PBE+D3 predicts that YNiSi3 (space group Cmmm) has a lattice parameter a of 3.890 angstrom, a lattice constant b of 20.874 angstrom and a lattice constant c of 3.907 angstrom. Experiment gives it a = 3.93, b = 21.021, c = 3.96 Å (single crystal, single-crystal X-ray diffraction, on the paper's own axes).

revPBE gives NaBa4Sb3O12 (space group Im-3m) a lattice parameter a of 8.470 angstrom. In the lab, it shows a = 8.278 Å (298 K, diffraction).

r2SCAN meta-GGA predicts that mixed-valence perovskite CsAuI3 has a lattice parameter a of 8.346 angstrom and a lattice constant c of 12.257 angstrom. Experiment gives CsAuI3 (I4/mmm) a = 8.285, c = 12.085 Å (tetragonal distorted perovskite, single crystal, 298 K, single-crystal X-ray diffraction).

revPBE+D3 predicts that Cs2Sb (space group Pnma) has a lattice parameter a of 16.090 angstrom, a lattice constant b of 6.380 angstrom and a lattice constant c of 11.275 angstrom. Experiment gives it a = 15.985, b = 6.319, c = 10.995 Å (diffraction, on the paper's own axes).

PBE+D3 gives delta-cesium lead triiodide (space group Pnma) a lattice parameter a of 10.469 angstrom, a lattice constant b of 4.785 angstrom and a lattice constant c of 17.799 angstrom. In experiments on CsPbI3 (Pnma), a = 10.45, b = 4.796, c = 17.76 Å (295 K, diffraction, on the paper's own axes).

r2SCAN meta-GGA gives beta-GeS2 (space group P21/c) a lattice parameter a of 6.799 angstrom, a lattice constant b of 16.336 angstrom, a lattice constant c of 12.119 angstrom and a β of 91.09 °. Experimentally, it has a = 6.695, b = 16.037, c = 11.423 Å (monoclinic layered, single crystal, 300 K, single-crystal X-ray diffraction, on the paper's own axes).

DFT-LDA gives chalcocyanite (copper(II) sulfate) a lattice parameter a of 8.272 angstrom, a lattice constant b of 6.513 angstrom and a lattice constant c of 4.808 angstrom. In experiments on CuSO4 (Pnma), a = 8.409, b = 6.709, c = 4.833 Å (diffraction, on the paper's own axes).

DFT (PBE) gives KV2O4(IO3)3 (space group Ima2) a lattice parameter a of 13.893 angstrom, a lattice constant b of 10.637 angstrom and a lattice constant c of 8.249 angstrom. In experiments on KV2O4(IO3)3 (Ima2), a = 14.136, b = 10.201, c = 8.064 Å (293 K, diffraction, on the paper's own axes).

HSEsol predicts that CdCl2-type nickel(II) iodide has a lattice parameter a of 3.903 angstrom and a lattice constant c of 20.375 angstrom. Experiment gives NiI2 (R-3m) a = 3.892 Å (CdCl2 type).

B3LYP predicts that CdIn2S4 (space group Fd-3m) has a lattice parameter a of 11.070 angstrom. As measured, it has a = 10.797 Å.

r2SCAN meta-GGA gives spinel CdFe2O4 (space group Fd-3m) a lattice parameter a of 8.710 angstrom. In the lab, CdFe2O4 (Fd-3m) shows a = 8.709 Å (powder, diffraction).

PBE+D3 predicts that Bi2ZnB2O7 (bismuth zinc oxyborate) (space group Pba2) has a lattice parameter a of 10.861 angstrom, a lattice constant b of 11.000 angstrom and a lattice constant c of 4.923 angstrom. Measurements on it find a = 10.823, b = 11.016, c = 4.884 Å (293 K, diffraction, on the paper's own axes).